1. InRhF6 in R-3: DFT (LDA) volume 12.0 Å³/atom
2. CeRu2As2 in I4/mmm: OFR2 net magnetic moment 0.16 μB/atom; vs experiment: saturation moment per atom = 0.234 μB (powder, in a saturating field, along c, 2 K, high-field magnetisation along the easy axis)
3. CrCo4Ga3 in P4/mmm: optB88-vdW (remark: doubtful: it includes the strain energy of another functional's geometry) formation energy -0.15 eV/atom
4. FrKMnF5 in Pmmm, +3.6% shear strain between [001] and [100]: DFT-r2SCAN net magnetic moment 0.00 μB/atom
5. NaBiCl6 in R-3m: PET-OMat-S (machine-learned potential) formation energy -0.94 eV/atom
6. Pb2YSbO6 in Fm-3m: GW (G0W0 from r2SCAN) calculated smallest direct gap 2.995 eV, median energy of the optical transitions 6.503 eV
7. MnAlB in C2/m, +3.6% biaxial strain in the (001) plane: DFT-r2SCAN longest distance from Al to its first shell of neighbours 2.183 Å, strain normal to the (001) plane -2.764 %
8. C28H16S2 in P21/c, at 3 GPa: r2SCAN+D3(BJ) (remark: without LO-TO splitting) highest zone-center phonon frequency 3299 cm-1